First-principles data

According to DFT (r2SCAN), Sr6AlFeO2 (strontium aluminum iron oxide) (No. 225) (uniaxial [111] strain of -0.5%) (remark: doubtful: the cell isn't fully relaxed) has a lowest zone-center optical phonon frequency (negative if imaginary) of -113.1 cm⁻¹. According to PET-OMat-S (machine-learned potential), β-MoO3 has a mean atomic volume of 14.1 Å3/atom. Experiment gives MoO3 (Pnma) a volume of 12.68 Å³/atom (diffraction). According to DFT (PBEsol), SrPdP (strontium palladium phosphide) (No. 194) has an elastic stiffness c33 of 106.5 GPa, an elastic stiffness c44 of 33.40 GPa, a ν_H of 0.308, a polycrystalline longitudinal sound velocity of 4.767 km s⁻¹, a transverse elastic wave velocity in the polycrystal of 2.512 km s⁻¹ and an elastic Debye temperature θ_D of 301.0 K. According to PBEsol0, InN (indium nitride) (No. 216) (uniaxial [111] strain of +2.4%) has a computed energy gap of 0.92 eV. In experiments on unstrained InN (zincblende, F-43m), the band gap is 0.61 eV (direct). At the DFT (r2SCAN) level, Ge2LaSiTi (No. 119) shows a near-Fermi-level density of states (DOS, window half-width ≈ 0.2 eV) of 0.627 states/eV per atom, a Drude plasma energy ħω_p averaged over directions of 2.819 eV, an ω_p (basal plane) of 3.047 eV, a Drude plasma frequency for light polarized along c of 2.297 eV, a directionally averaged resistivity–mean free path product of 21.98 10⁻¹⁶ Ω m² and a resistivity–mean free path product in the basal plane of 18.90 10⁻¹⁶ Ω m². At the DFT (r2SCAN) level, Be2MgHgSe4 (I-4) shows a ΔH_f of -0.87 eV atom⁻¹. At the r2SCAN+D3(BJ) level, HfSnS3Se (Pm) (remark: doubtful: the gap is so narrow that the bands may be inverted) shows an electron effective mass of 0.39 m0. At the DFT-LDA level, CsLi2RhCl6 (cesium lithium rhodium chloride) (No. 148) (remark: doubtful: it includes the strain energy of another functional's geometry) shows a ΔH_f of -1.59 eV atom⁻¹. At the SCAN level, AlTe (aluminum telluride) (No. 225) shows a near-Fermi-level density of states (DOS, window half-width ≈ 0.2 eV) of 0.419 states/eV per atom and a ⟨v_F⟩ of 10.41 10⁵ m/s. At the SG4 level, WNbAl10 intermetallic (No. 149) shows a near-Fermi-level density of states (DOS, window half-width ≈ 0.4 eV) of 0.416 states/eV per atom. At the evGW@r2SCAN level, LiBiS2 (lithium bismuth sulfide) (No. 166) (-1.5% biaxial strain parallel to (0001)) shows a computed minimum vertical band gap of 2.320 eV. At the DFT (PBEsol) level, Ba2LaTaO6 (barium lanthanum tantalum oxide) (No. 148) (+2.4% biaxial strain parallel to (10-10)) (remark: without LO-TO splitting) shows a top zone-centre optical mode of 756 cm⁻¹.